[DFT-PBEsol] LiCuS [F-43m]: cell volume per atom = 14 Å^3/atom
[SevenNet-l3i5 (machine-learned potential)] KLaHfTiO₆ [F4̄3m, #216]: cell volume per atom = 13 Å^3/atom
[DFT-PBE] willemite-II Si3N4 [I-43d], -2.4% uniaxial strain along [111]: cell volume per atom = 10 Å^3/atom [measured: unstrained Si3N4 (P63/m): volume 10.40 Å³/atom (295 K, diffraction)]
[PW91] Ba2Sb [I4/mmm]: cell volume per atom = 43 Å^3/atom